formula & space group & expt. & theory & mean atomic volume [Å³/atom] \\
\hline
SrAlH5 & P212121 & SrAlH5 (Pbcm): volume 10.49 Å³/atom (diffraction) & r2SCAN+rVV10 & 10.3 \\
ordered Li2Cd0.5Zn0.5S2 & P-42m & - & r2SCANh & 18.1 \\
CuGaSi2As4 & I-42m & - & r2SCAN & 21.0 \\
ErNi2P2 & I4/mmm & - & r2SCAN & 13.6 \\
Cs2WO3(SeO3) & Pnma & - & HSE06 & 20.0 \\
Ba16CuZn3Ga4N16 & Imm2 & - & optB86b-vdW & 22.0 \\
CoBe3Al2 & P63/mmc & - & PBEsol & 10.3 \\
U8VMo2Tc & Pmmm & - & r2SCAN+rVV10 & 17.4 \\
NbTe3 & Cmcm & - & r2SCAN+rVV10 & 26.8 \\
LBO (LiB3O5) & - & volume 8.95 Å³/atom (223 K, diffraction) & r2SCAN & 8.9 \\
Zr3O3N2 & Cmcm & - & HSE06 & 14.2 \\
Hf3BeB4C & P-6m2 & - & r2SCAN & 9.9 \\
Mg2Fe3Si3N8 & C2 & - & r2SCAN & 10.7 \\
CaZn2Al2Ge2 & P-3m1 & - & r2SCAN & 20.4 \\
SnTa2O6 & C2/c & SnTa2O6 (Cc): volume 12.85 Å³/atom (diffraction) & r2SCAN+rVV10 & 12.8 \\
VCr2C2 & Cmcm & volume 9.27 Å³/atom (diffraction) & r2SCAN & 9.6 \\